At the GFN1-xTB (tight binding) level, ZrWS2 [Pmm2] (remark: doubtful: it relaxed to a cell whose proportions differ from the given one's by over 8%; without LO-TO splitting) shows a highest zone-center phonon of 259 cm⁻¹. At the DFT (PBEsol) level, ordered Ta0.25Nb0.75P [C2] ((001) in-plane biaxial strain of +3%, no out-of-plane cell relaxation) (remark: without LO-TO splitting) shows a highest zone-center phonon of 378 cm⁻¹. At the r2SCAN meta-GGA level, ordered InGa0.5Al0.5O3 [P-6m2] ((0001) plane strained biaxially by +2%) (remark: without LO-TO splitting) shows a highest zone-center phonon of 754 cm⁻¹. According to DFT (PBEsol), ordered Hg0.5Cd0.5O [R3m] (lattice fixed to that of HgZnO2) (remark: without LO-TO splitting) has a highest zone-center phonon of 647 cm⁻¹. At the SevenNet-l3i5 (machine-learned potential) level, MgCaF4 [Cmmm] (remark: without LO-TO splitting) shows a highest zone-center phonon of 468 cm⁻¹. At the DFT (PBEsol) level, L12 Pd3Fe [Pm-3m] (remark: without LO-TO splitting) shows a highest zone-center phonon of 225 cm⁻¹. At the r2SCAN meta-GGA level, TiN (uniaxial [001] strain of +1.5%) (remark: without LO-TO splitting) shows a highest zone-center phonon of 527 cm⁻¹. At the PET-MAD-S 1.6 (machine-learned potential) level, rock-salt VC ((001) in-plane biaxial strain of +1.6%, no out-of-plane cell relaxation) (remark: without LO-TO splitting) shows a highest zone-center phonon of 493 cm⁻¹. At the PET-OMat-S+D3(BJ) (machine-learned potential) level, CdSiMoO6 [P312] (remark: without LO-TO splitting) shows a highest zone-center phonon of 761 cm⁻¹. At the WC level, wurtzite BP (under an applied pressure of 5 GPa) (remark: without LO-TO splitting) shows a highest zone-center phonon of 841 cm⁻¹. Measurements on BP (zinc blende, F-43m) at ambient pressure find a highest zone-centre phonon of 794 cm⁻¹ (300 K, Raman scattering). According to DFT-LDA, RbLi4La [P6/mmm] (-3% uniaxial strain along [0001]) (remark: without LO-TO splitting) has a highest zone-center phonon of 309 cm⁻¹. According to DFT (PBE), lithium niobite (LiNbO2) ((0001) in-plane biaxial strain of +1%, no out-of-plane cell relaxation) (remark: without LO-TO splitting) has a highest zone-center phonon of 672 cm⁻¹.